Q: What does rSCAN give for tetragonal Ni3Fe2Mn [P4/mmm] (under biaxial strain of -0.5% in the (001) plane)?
A: The density of electronic states g(E) within roughly 0.2 eV on either side of the Fermi level is 0.550 states/eV per atom, the DOS spin polarization near EF is -41.73 % and the largest local spin magnetic moment μ_spin is 3.392 Bohr magnetons.

Q: What does PBE0@PBE give for cubic Ge3N4 [I-43d] (under biaxial strain of -0.75% in the (111) plane)?
A: The calculated band gap Eg is 4.18 eV.

In experiments on CaO (Fm-3m), the volume is 13.97 Å³/atom (293 K, diffraction).
Task: estimate the r2SCAN+D3(BJ) result for rock salt CaO [Fm-3m].
Answer: atomic volume 13.7 Å³ per atom

Task: estimate the PET-OMAD-S (machine-learned potential) result for orthorhombic Al4Sb3As [Amm2] (under biaxial strain of -0.8% in the (001) plane).
Answer: lowest q = 0 optical phonon frequency ν_opt (minus sign if imaginary) 47.27 cm^-1

Task: estimate the PET-OMat-S (machine-learned potential) result for Cs2Sn2Cl3Br3 [Pmmm].
Answer: atomic volume 38.5 Å³ per atom

Q: What does PBE give for orthorhombic TaTi [Cmmm]?
A: The atomic volume is 17.7 Å³ per atom.

Q: What does LDA give for InAgAu2Sn2 [Immm] (remark: doubtful: it includes the strain energy of another functional's geometry)?
A: The ΔEf is -0.13 eV/atom.

Task: estimate the GFN1-xTB (tight binding) result for tetragonal TaSi4Ge5 [I-4m2].
Answer: atomic volume 22.7 Å³ per atom

Task: estimate the PBEsol result for tetragonal GaPO4 [I-4].
Answer: bulk modulus B0 27 GPa

Task: estimate the PBEsol result for orthorhombic SnCd2Se2Te [Imm2].
Answer: density 6.931 g/cm³, mean NN distance 2.872 Å, lattice parameter along the a axis 4.155 Å, cell length b 5.855 Å, unit-cell edge length c 12.39 Å and mean bond length between the Cd site and its 6 nearest neighbours 2.911 Å

Q: What does HSE06 give for a sheet of InS?
A: The calculated Eg^dir is 2.671 eV.

Task: estimate the MACE-MPA-0 (machine-learned potential) result for trigonal Ta2Si3C5 [P3m1] (+1.5% axial strain along [0001] at fixed cross-section).
Answer: total energy per atom referenced to zero strain 3.030 meV/atom and uniaxial stress (tension positive) 5.404 GPa

Task: estimate the HSE06@PBE result for trigonal InSrAs [P3m1].
Answer: calculated band gap Eg 0.58 eV

Task: estimate the PET-OMat-S (machine-learned potential) result for Co2Cd2N [Cmmm] (remark: not the ground state).
Answer: atomic volume 13.9 Å³ per atom

Q: What does SevenNet-0+D3(BJ) (machine-learned potential) give for γ-GaSe [R3m] (under biaxial strain of -1% in the (0001) plane)?
A: The total energy per atom referenced to zero strain is 1.536 meV/atom and the average in-plane stress (tensile positive) is -0.999 GPa.

Q: What does LDA give for a sheet of MoWS3Se (εyy = +1.6%, other strain components zero, y in-plane and ⊥ shortest lattice vector)?
A: The reciprocal of the direction-averaged inverse hole effective mass is 2.599 mₑ.

Q: What does PBEsol give for rock salt CaTe ([001] axis strained uniaxially by +2%)?
A: The total energy per atom referenced to zero strain is 3.142 meV/atom and the uniaxial stress (tension positive) is 1.594 GPa.

Task: estimate the WC result for TaNbCo4 [P-6m2] (no spin).
Answer: calculated band gap Eg 0.00 eV

Q: What does PBEsol give for BaRu2 [P6/mmm]?
A: The atomic volume is 24.9 Å³ per atom.

Q: What does PBE+rVV10L+U give for AgCuCr2O4 [C2/m] (+2.25% shear strain between [100] and [010])?
A: The largest local spin magnetic moment μ_spin is 2.918 Bohr magnetons.

Task: estimate the PBE result for cubic LiNa3Cl4 [P-43m].
Answer: atomic volume 27.8 Å³ per atom

Measurements on Co (Fm-3m) find a Young's modulus of 199.7 GPa (β (fcc), 298 K) and a C11 of 225 GPa (298 K). Measurements on Co (hcp (A3), P63/mmc) find a shear modulus of 79.92 GPa.
Task: estimate the PBE result for Co [Fm-3m].
Answer: density of electronic states g(E) within roughly 0.2 eV on either side of the Fermi level 1.192 states/eV per atom, avg. Fermi velocity vF 3.674 10⁵ m/s, DOS spin polarization near EF -74.50 %, polycrystalline shear modulus in the Voigt-Reuss-Hill approximation 99.77 GPa, E_Hill 258.4 GPa and elastic constant C11 287.4 GPa

Task: estimate the PBE+D4 result for trigonal Al2Ga2N3As [P3m1].
Answer: density of electronic states g(E) within roughly 0.2 eV on either side of the Fermi level 0.175 states/eV per atom

Q: What does MACE-MPA-0 (machine-learned potential) give for monoclinic InSc5N6 [P2/m] ((001) plane strained biaxially by +2.4%, remaining dimensions unchanged)?
A: The total energy per atom referenced to zero strain is 19.46 meV/atom and the average in-plane stress (tensile positive) is 10.57 GPa.

In experiments on unstrained SnS2 (hexagonal, P-3m1), the density is 4.51 g/cm³.
Task: estimate the PBEsol result for tetragonal SnS2 [I4/m] ([001] axis strained uniaxially by +1.5%).
Answer: lattice parameter along the a axis 13.01 Å, unit-cell edge length c 3.772 Å, density 3.803 g/cm³, mean NN distance 2.543 Å, shortest S nearest-neighbour distance 2.527 Å and longest S–neighbour distance in the first coordination sphere 2.597 Å

In experiments on CdO (Fm-3m), the density is 8.15 g/cm³ (293 K, crystalline).
Q: What does PBEsol give for wurtzite CdO [P63mc]?
A: The lattice parameter along the a axis is 3.638 Å, the unit-cell edge length c is 5.687 Å, the density is 6.544 g/cm³ and the mean NN distance is 2.192 Å.

Task: estimate the SCAN result for SnMoS4 [P3m1] (remark: doubtful: it includes the strain energy of another functional's geometry).
Answer: ΔEf -0.46 eV/atom

Task: estimate the GFN1-xTB (tight binding) result for trigonal SnSi3C4 [P3m1] (under biaxial strain of +1.5% in the (0001) plane).
Answer: total energy per atom referenced to zero strain 7.876 meV/atom and average in-plane stress (tensile positive) 6.970 GPa

Q: What does HSE06 give for rhombohedral perovskite NbKO3 ((0001) plane strained biaxially by +2%, remaining dimensions unchanged)?
A: The calculated band gap Eg is 4.17 eV.

When MnNi (Pm-3m) at ambient pressure is measured, the volume is 13.23 Å³/atom (diffraction).
Q: What does PBEsol give for beta-MnNi (under 5 GPa)?
A: The atomic volume is 11.5 Å³ per atom.

Q: What does HSE06 give for orthorhombic Na5RbS6 [Amm2] (under biaxial strain of +1.5% in the (010) plane)?
A: The calculated Eg^dir is 2.898 eV.

Task: estimate the rev-vdW-DF2 result for rhombohedral CoPSe3 [R-3] (under 8 GPa).
Answer: density of electronic states g(E) within roughly 0.2 eV on either side of the Fermi level 0.390 states/eV per atom